Calculated properties

S$_3$Se$_5$W$_4$ (space group Cm), -3.6% biaxial strain in the (100) plane, other dimensions held / GFN1-xTB (tight binding) / strain energy 34.82 meV/atom / half-trace of the in-plane stress tensor (compression negative) -9.242 GPa
intermetallic MnFe$_2$CoNi$_8$ (space group P4/mmm) / DFT (PBEsol) / N(E) within ~0.4 eV of E$_F$ 0.932 states/eV per atom / DOS spin polarization near E$_F$ -37.28 % / largest on-site spin moment 3.111 μ_B
chromium titanium niobium nitride (CrTiNbN$_3$) (space group P3m1) / r2SCAN meta-GGA (remark: doubtful) / N(E) within ~0.4 eV of E$_F$ 0.789 states/eV per atom
C$_2$SiTi (space group P3m1) / r2SCAN meta-GGA / lattice parameter a 3.201 Å / lattice constant c 21.12 Å / density 3.544 g/cm³ / nearest-neighbor distance averaged over all atoms 1.932 Å
Ag2CuSn (space group Pmn21), at 8 GPa / DFT (PBEsol) / N(E) within ~0.2 eV of E$_F$ 0.237 states/eV per atom
hexagonal lanthanum sesquioxide, +2.25% biaxial strain in the (0001) plane, other dimensions held / DFT (PBEsol) / computed band-gap energy 3.6 eV; vs experiment: unstrained La2O3 (P-3m1): band gap = 5.4 eV (single crystal, optical absorption edge)
cadmium monosulfide (space group Fm$\bar{3}$m), on the lattice of MnS / DFT (PBEsol) / Voigt–Reuss–Hill shear modulus 63.64 GPa / E$_{VRH}$ 175.9 GPa / elastic constant C$_{11}$ 471.3 GPa / elastic constant C$_{12}$ 138.0 GPa / elastic constant C$_{44}$ 28.95 GPa / VRH Poisson's ratio 0.382; vs experiment: unstrained CdS (P63mc): Young's modulus = 42 GPa, Poisson's ratio = 0.38; unstrained CdS (hexagonal, P63mc): shear modulus = 15 GPa (293 K, polycrystal average from single-crystal data)
intermetallic Fe$_2$PtPd$_3$Ni$_2$ (space group Amm2), +3.6% uniaxial strain along [010] / DFT (PBEsol) / volume 13 Å^3/atom
zinc tin oxide (ZnSn$_5$O$_6$), nanosheet / PBE0@PBE (remark: doubtful) / ionization potential 6.1 eV
LiH (space group Fm-3m), +2% biaxial strain in the (001) plane, other dimensions held / HSE06@PBE / computed band-gap energy 3.8 eV
tetragonal zirconium(IV) oxide, at 8 GPa / BLYP / volume 12 Å^3/atom; vs experiment: ZrO2 (P42/nmc) at ambient pressure: volume = 11.16 Å³/atom (diffraction)
GeN$_4$Si$_2$ (space group Pm), +1.5% biaxial strain in the (100) plane, other dimensions held / HSE06@PBE / computed band-gap energy 4.6 eV
barium copper gallium phosphide (BaCuGaP$_2$) (space group I$\bar{4}$m2) / SevenNet-0 (machine-learned potential) / lowest optical phonon frequency at Γ (imaginary shown as negative) 42.44 cm-1
silver copper oxide (AgCuO) (space group Cmcm) / DFT (PBEsol) / hole effective mass (harmonic mean over directions) 0.893 m0
B$_3$Cd$_4$O$_{10}$Sb (space group Cm), -3% biaxial strain in the (010) plane, other dimensions held / DFT (PBE) / half-trace of the in-plane stress tensor (compression negative) -6.960 GPa
intermetallic TiMo$_2$Al (space group Fm$\bar{3}$m) / DFT (PBE) / volume 16 Å^3/atom